First-principles data

| Compound | Symmetry | Theory | Remark | Result | measured |
|---|---|---|---|---|---|
| beta-LuAlB4 | - | GGA-PBEsol | - | average linear CTE at room temperature from full quasi-harmonic PBEsol calculations 7.5 ppm/K; proportion of the expansion from γ > 0 modes offset by γ < 0 modes at room temperature in PBEsol 0.0 % | - |
| Na2GeTeO6 | R3 | DD-RSH-CAM with spin-orbit coupling | - | computed DD-RSH-CAM E_g(min. direct) − E_g(fundamental) 0.11 eV | - |
| L21 ScCu2Al | - | r²SCAN | - | r2SCAN electron-phonon resistivity at room temperature in the lowest-resistivity direction 13.55 μΩ cm; ratio of the largest to the smallest principal resistivity calculated with r2SCAN 1; phonon-limited resistivity at 77 K from the Ziman formula (r2SCAN) 2.18 μΩ cm; temperature coefficient of resistivity (TCR) due to electron-phonon scattering at room temperature 0.366 % per K; Drude relaxation time at room temperature (r2SCAN) 13.6 fs; unscreened plasma frequency ω_p from the r²SCAN functional 5.16 eV | - |
| demicheleite-(Br) (bismuth sulfobromide) | - | optB86b-vdW | - | mean atomic volume 27.3 Å^3/atom | volume = 26.00 Å³/atom (diffraction) |
| Dy2O2Se | P-3m1 | r²SCAN | 4f moments left out | net spin moment 0.00 μ_B/atom | - |
| SrMg2Sb2 | P-3m1 | r2SCAN, averaged at 300 K | - | average hole effective mass 0.50 m0 | - |
| Li3Tl2 | I4/mmm | r²SCAN | - | mean atomic volume 19.6 Å^3/atom | - |
| CsRbSn2Br6 | Amm2 | r2SCAN+rVV10 | - | m_h* along the heaviest direction 0.15 m0; splitting between the top two valence bands at the VBM 1.84 eV; minimum energy separation to the next conduction band for states near the CBM 0.20 eV; minimum VB1–VB2 splitting over states near the VBM 1.72 eV | - |
| Ba2Ca2TlSb | P4mm | r²SCAN | - | net spin moment 0.00 μ_B/atom | - |
| Ta2NSe2 | P-3m1 | optB86b-vdW | - | mean atomic volume 17.2 Å^3/atom | - |
| Nb2V3Ga | P6_3/mmc | r²SCAN | - | crystal density 7.52 g/cm^3; energy above the convex hull of competing phases 19 meV per atom; E_coh per atom 5.15 eV atom⁻¹; DOS at E_F 1.05 per eV per atom | - |
| Nb2GeB2 | P-6m2 | GGA-PBEsol | - | logarithmic average phonon frequency ω_log 23.7 meV; clean-limit London penetration depth 48 nm; superconducting coherence length in the clean limit 2174 nm; λ⟨ω²⟩ 440 meV² | - |
| As4Se5I2 | R-3m | r2SCAN+rVV10 | - | computed Kane parameter E_p for the transition across the lowest direct bandgap 0.09 eV | - |
| chalcopyrite silver aluminum telluride | - | r2SCAN+rVV10 | - | net spin moment 0.00 μ_B/atom | - |
| RaPH | P4/nmm | DFT-LDA | - | absorption length at 30.4 nm (TDDFT) 130.7 nm; absorption length at 58.4 nm (TDDFT) 11.7 nm; TDDFT reflectance at 30.4 nm 0.25 %; TDDFT reflectance at 58.4 nm 7.9 %; ratio of the absorption depth at 30.4 nm to that at 58.4 nm 11.2 | - |
| NiTh2N3 | Immm | r²SCAN | the magnetic order is undecided | net spin moment 0.00 μ_B/atom | - |